Computed values

[mBJ] LaScO3 (P-3m1): theoretical smallest direct gap = 4.033 eV [measured: LaScO3 (Pnma): band gap = 6.0 eV (onset of optical conductivity)]
[GW (G0W0 from PBEsol)] cubic ordered Sn₀.₇₅Si₀.₂₅C (P-43m, no. 215): theoretical smallest direct gap = 2.249 eV
[r²SCAN] cubic perovskite calcium zirconate, Cmmm starting structure: theoretical smallest direct gap = 4.208 eV
[GW (G0W0 from PBE)] InGa3SeS3 (P3m1): theoretical smallest direct gap = 2.071 eV
[HSE06@PBE] orthorhombic SnSeO₄ (Pnma, no. 62): theoretical smallest direct gap = 4.163 eV
[PBE0@PBE] monoclinic AlGaO₃ (Cm, no. 8): theoretical smallest direct gap = 5.597 eV [measured: AlGaO3 (alloy, R-3c): band gap = 6.45 eV (film, XPS energy-loss onset)]
[PBE0] AsI3 (R-3), at 0.5 GPa: theoretical smallest direct gap = 3.417 eV
[GGA-PBE] tetragonal CsSnClIBr (P4/mmm, no. 123), -2.4% [100] uniaxial strain: theoretical smallest direct gap = 0.295 eV